DFT results

| compound | symmetry | case | method | remark | result | lab value |
|---|---|---|---|---|---|---|
| Rb2PuO2Cl4 | C2/m, #12 | (001) biaxial strain, ε = +2.4% | CHGNet 0.3.0 (machine-learned potential) | - | total energy per atom referenced to zero strain 1.995 meV per atom; mean in-plane stress σ∥ (positive = tensile) 0.430 GPa | - |
| MgCu2-type HoAl2 | - | +2.4% uniaxial deformation along [001] | PBEsol | not the ground state | mean density of states in a window of roughly ±0.2 eV centred on EF 1.725 states/eV per atom; spin polarization near the Fermi level -61.55 %; maximum local spin moment 3.575 μ_B; total energy per atom referenced to zero strain -120.2 meV per atom; uniaxial stress σ (positive in tension) 2.304 GPa | unstrained HoAl2 (Fd-3m): ordered moment = 8.6 μB (for Ho, polarized neutron diffraction) |
| SrCaSnPbTe4 | P2/m, #10 | +1% uniaxial deformation along [010] | WC | - | calculated minimum vertical band gap 1.185 eV | - |
| ZnSnAsP | I212121, #24 | - | evGW@r2SCAN | - | calculated VBM–CBM gap 1.18 eV | - |
| C22H17N | C2, #5 | at a pressure of 2 GPa | TPSSh | - | calculated minimum vertical band gap 3.490 eV | - |
| Sm-Ag-Pb compound SmAgPb | P63mc, #186 | - | PET-OMat-S (machine-learned potential) | - | volume 26.2 Å3/atom | - |
| CH6F6N3As | R-3m, #166 | - | HSE06+D3 | - | volumetric mass density 2.505 g/cm3; average nearest-neighbor distance ⟨dNN⟩ 1.327 Å; lattice parameter a 8.395 Å; unit-cell edge length c 16.23 Å; average As-site bond length (6 nearest neighbors) 1.741 Å | - |
| DyCu2Si2 (dysprosium copper silicide) | I4/mmm, #139 | +1% uniaxial deformation along [001] | PBEsol+SOC | doubtful: the cells may be in different spin or electronic states, so their differences needn't come from the stated change | mean density of states in a window of roughly ±0.2 eV centred on EF 1.575 states/eV per atom; max. abs. orbital moment on a single atom 2.758 μ_B | - |
| Ba-Au-Sn compound BaAuSn3 | I4mm, #107 | (001) biaxial strain, ε = -1% | PBEsol | - | volume 27.5 Å3/atom | unstrained BaAuSn3 (I4mm): volume = 27.75 Å³/atom (293 K, diffraction) |
| Mg2ZnHg4Te7 | R3m | - | PET-MAD-S 1.6 (machine-learned potential) | - | volume 34.0 Å3/atom | - |
| ordered WSe0.25Te1.75 | P3m1, #156 | - | rev-vdW-DF2 | - | harmonic average of the effective mass of holes over crystal directions 1.343 m₀ | - |
| CaIn2CdCl6 (calcium indium cadmium chloride) | R3, #146 | - | AM05 | - | harmonic average of the effective mass of holes over crystal directions 2.646 m₀ | - |
| Ca5Ga4Ge | P4/mmm | - | r2SCAN | - | ΔEf -0.49 eV/atom | - |
| Sr3Al3Ge2TaO14 | P321, #150 | - | HSE06 | - | volumetric mass density 4.894 g/cm3; average nearest-neighbor distance ⟨dNN⟩ 1.862 Å; lattice parameter a 8.334 Å; unit-cell edge length c 5.043 Å; average Al-site bond length (4 nearest neighbors) 1.774 Å | - |
| MgZn2InGaO6 | Pm, #6 | (001) biaxial strain, ε = +0.5% | PBEsol | - | effective mass of electrons 0.19 m₀ | - |
| LuCuSSe | C2/m, #12 | - | HSE06 | - | volume 21.6 Å3/atom | - |
| NiIrGe2 (nickel iridium germanide) | P21/c, #14 | (001) biaxial strain, ε = -2.25% | r2SCAN | - | longest Ge bond length in the first coordination shell 2.962 Å; strain along the (001) plane normal 2.030 % | - |
| PbZn5S5Se | P3m1 | on the lattice of HgZn5S5Se | RS-DDH | - | calculated VBM–CBM gap 1.85 eV | - |
| W-Ir compound WIr2 | C2/m, #12 | - | PBEsol | - | ΔEf -0.23 eV/atom | - |
| La2Hf2O7 (lanthanum hafnium oxide) | C2/m, #12 | - | PBEsol | - | bulk modulus K 108 GPa | - |
| Hf-W-Mn compound HfWMn4 | F-43m, #216 | lattice fixed to that of TiWMn4 | HSE06 | - | calculated VBM–CBM gap 0.00 eV | - |
| Sc2S (scandium sulfide) | P63mc, #186 | at a pressure of 2 GPa | LAK | - | calculated VBM–CBM gap 0.00 eV | - |
| PbAl2ZrO6 | Amm2 | - | HSE06+BSE | - | binding energy of the lowest Q = 0 exciton 0.745 eV; energy of the first bright exciton 3.999 eV; reflectivity at 589 nm 14.29 %; refractive index at 589 nm 2.216 | - |
| V2MoS8 (vanadium molybdenum sulfide) | Cmm2, #35 | - | LDA | - | mean density of states in a window of roughly ±0.4 eV centred on EF 0.404 states/eV per atom | - |
| HfSnZnN (hafnium tin zinc nitride) | Cmcm, #63 | - | PBEsol | doubtful: it includes the strain energy of another functional's geometry | ΔEf -0.42 eV/atom | - |
| C2H8N2 | P21/c, #14 | at a pressure of 1 GPa | rVV10 | - | volume 6.5 Å3/atom | C2H8N2 (P21/c) at ambient pressure: volume = 7.19 Å³/atom (296 K, diffraction) |
| Sn3Pb3S2Te4 | Pm, #6 | +1% uniaxial deformation along [100] | HSE06 | - | calculated minimum vertical band gap 0.354 eV | - |
| CH7P7O4 | Pc, #7 | - | rVV10 | without LO-TO splitting | ω_max(Γ) 2357 cm-1 | - |
| OsSbP | Pmn21, #31 | - | SevenNet-l3i5 (machine-learned potential) | - | G_VRH 52.55 GPa; VRH-averaged elastic modulus E 141.6 GPa; polycrystalline Poisson's ratio ν (Hill average) 0.347; longitudinal sound speed in the polycrystalline material 4.644 km s⁻¹; vt (polycrystal) 2.246 km s⁻¹; θD from elastic constants 285.6 K | - |
| NbSnS2Se2 | P-3m1, #164 | - | r2SCAN+rVV10 | - | volume 22.5 Å3/atom | - |
| Ca4Cu2S5O | C2/m, #12 | - | r2SCAN | doubtful: it includes the strain energy of another functional's geometry | ΔEf -1.71 eV/atom | - |
| C8H8O2Se2 | P-1, #2 | - | r2SCAN+D3(BJ) | doubtful | harmonic average of the effective mass of holes over crystal directions 3.360 m₀ | - |